Computed values

According to PET-OMat-S (machine-learned potential), CuO [#131] (-1% [100] uniaxial strain) has a V/N of 11.0 Å³ per atom. In experiments on unstrained CuO (C2/c), the volume is 10.13 Å³/atom (diffraction).

According to CHGNet 0.3.0 (machine-learned potential), β-SrSi2 (-2.4% [001] uniaxial strain) has a V/N of 23.2 Å³ per atom. As measured, unstrained SrSi2 (I41/amd) has a volume of 22.63 Å³/atom (diffraction).